{"formula": "CsRbMg2Br6", "sg": "P-6m2", "xc": "DFT-LDA", "theoretical band gap [eV]": 3.74}
{"formula": "TaWSe4", "case": "2D sheet, +4.8% uniaxial strain along a shortest lattice vector", "xc": "MACE-MPA-0 (machine-learned potential)", "energy relative to the unstrained cell [meV/atom]": 18.62, "uniaxial stress, positive in tension [N/m]": 3.756}
{"formula": "Ti5RuAl10", "sg": "P4mm", "xc": "r²SCAN", "theoretical band gap [eV]": 0.00}
{"formula": "Sc4InBN6", "sg": "P3m1", "xc": "HSE", "theoretical smallest direct gap [eV]": 1.733}
{"formula": "Sc4Te2Se", "sg": "R-3m", "case": "-3% biaxial strain in the (0001) plane", "xc": "GGA-PBEsol", "volume [Å³ per atom]": 22.7}
{"formula": "W2MoN3", "sg": "P-6m2", "case": "+2% biaxial strain in the (0001) plane", "xc": "GGA-PBEsol", "lattice constant a [Å]": 2.901, "lattice constant c [Å]": 8.474, "density [g/cm³]": 13.60, "mean distance to the nearest neighbour [Å]": 2.170, "shortest distance from W to its first shell of neighbours [Å]": 2.149, "longest distance from W to its first shell of neighbours [Å]": 2.195}
{"formula": "MoHfO4", "sg": "Cmmm", "case": "at 8 GPa", "xc": "GGA-PBEsol", "magnetic moment [μB per atom]": 0.33}
{"formula": "orthorhombic SiSe2", "sg": "Ibam", "xc": "r2SCAN+D3(BJ)", "lowest optical phonon at the zone centre (negative if imaginary) [cm⁻¹]": 51.69}
{"formula": "Sn2GeC", "sg": "Pmm2", "xc": "GGA-PBEsol", "density of states within about 0.2 eV of the Fermi level [states/eV per atom]": 0.310, "mean Fermi velocity [10⁵ m/s]": 7.242}
{"formula": "AlPO4", "sg": "P-421m", "xc": "GGA-PBEsol", "volume [Å³ per atom]": 8.2, "experiment": "AlPO4 (P3121): volume = 12.89 Å³/atom (diffraction)"}
{"formula": "MnCo", "sg": "P-6m2", "case": "+3% uniaxial strain along [0001]", "xc": "GGA-PBEsol", "volume [Å³ per atom]": 10.2}
{"formula": "MnCoNi2", "sg": "Pmmm", "xc": "GGA-PBEsol", "density of states within about 0.2 eV of the Fermi level [states/eV per atom]": 1.056, "mean Fermi velocity [10⁵ m/s]": 2.428, "spin polarisation near the Fermi level [%]": -11.06, "largest spin moment on one atom [μB]": 2.935}
{"formula": "ZrHfGe2Si2", "sg": "C2", "case": "-2.25% uniaxial strain along [001]", "xc": "GGA-PBEsol", "lattice constant a [Å]": 5.102, "lattice constant b [Å]": 8.728, "lattice constant c [Å]": 5.057, "density [g/cm³]": 7.915, "mean distance to the nearest neighbour [Å]": 2.643, "shortest distance from Si to its first shell of neighbours [Å]": 2.643}
{"formula": "MoSiC2", "sg": "P-4m2", "xc": "GGA-PBE", "resistivity times mean free path, ρλ (in the basal plane) [10⁻¹⁶ Ω m²]": 7.605, "resistivity times mean free path, ρλ (along c) [10⁻¹⁶ Ω m²]": 9.285, "shear modulus (Hill average) [GPa]": 67.08, "Young's modulus (Hill average) [GPa]": 181.4, "elastic constant C11 [GPa]": 319.8, "elastic constant C12 [GPa]": 105.0}
{"formula": "RuRhAl2", "sg": "P4/mmm", "case": "+2% uniaxial strain along [110]", "xc": "MACE-MPA-0 (machine-learned potential)", "energy relative to the unstrained cell [meV/atom]": 5.268, "uniaxial stress, positive in tension [GPa]": 6.183}
{"formula": "CrReS4", "sg": "P2/m", "xc": "PET-OMat-S (machine-learned potential)", "volume [Å³ per atom]": 16.0}
{"formula": "InGaSe2", "sg": "P-3m1", "xc": "PET-OMat-S+D3(BJ) (machine-learned potential)", "elastic constant C44 [GPa]": 8.75}
{"formula": "Nb3WO8", "sg": "Cmmm", "case": "-1% biaxial strain in the (010) plane", "xc": "r²SCAN", "longest distance from Nb to its first shell of neighbours [Å]": 2.080, "strain normal to the (010) plane [%]": 0.359}
{"formula": "GaAlAsSb", "sg": "R3m", "case": "-2% biaxial strain in the (0001) plane", "xc": "GGA-PBE", "strain normal to the (0001) plane [%]": 0.974}
{"formula": "Li2Zn2GaSb", "sg": "Pm", "case": "-1.2% biaxial strain in the (001) plane", "xc": "r2SCAN+rVV10", "density of states within about 0.4 eV of the Fermi level [states/eV per atom]": 0.151}
{"formula": "ZrPtS4", "case": "2D sheet", "xc": "DFT-LDA", "electron affinity [eV]": 5.42}
{"formula": "ZnSbBiSe", "sg": "P4/nmm", "case": "at 3 GPa", "xc": "r²SCAN", "theoretical band gap [eV]": 0.00}
{"formula": "Cs3Cl2Br", "sg": "Immm", "case": "-3.6% uniaxial strain along [100]", "xc": "GGA-PBEsol", "energy relative to the unstrained cell [meV/atom]": 2.172, "uniaxial stress, positive in tension [GPa]": -0.417}
{"formula": "MgPb3Cd2O6", "sg": "P4mm", "case": "at 3 GPa", "xc": "rev-vdW-DF2", "remark": "doubtful", "electron effective mass [electron masses]": 2.57}